Calculated properties

- AlAs3Ga2 (space group Imm2), -0.8% isotropic strain within the (001) plane: PBE+D3(BJ) calculated electronic band gap 0.9 eV
- Ge3MgO6Zn2 (space group P3m1), cell parameters taken from MgSn3Zn2O6: HSE calculated electronic band gap 2.2 eV
- gallium selenide (GaSe) (space group Fm-3m): RPBE+D3 calculated electronic band gap 0.0 eV; vs measured: GaSe (layered): band gap 2.05 eV (300 K, direct)
- 1T-hafnium diselenide, -1.5% isotropic strain within the (0001) plane: HSE calculated electronic band gap 0.7 eV; vs measured: unstrained HfSe2 (P-3m1): band gap 1.31 eV (20 K, transmittance and thermoreflectance)